Within DFT (r2SCAN), Lu3Ga5O12 in Ia-3d is found to have a cell volume per atom of 11.3 Å³ per atom.

cubic NiP2 in Pa-3 was studied in hybrid DFT (HSE06), where its cell volume per atom equals 13.2 Å³ per atom. Measurements on NiP2 (C2/c) find a volume of 14.59 Å³/atom (diffraction).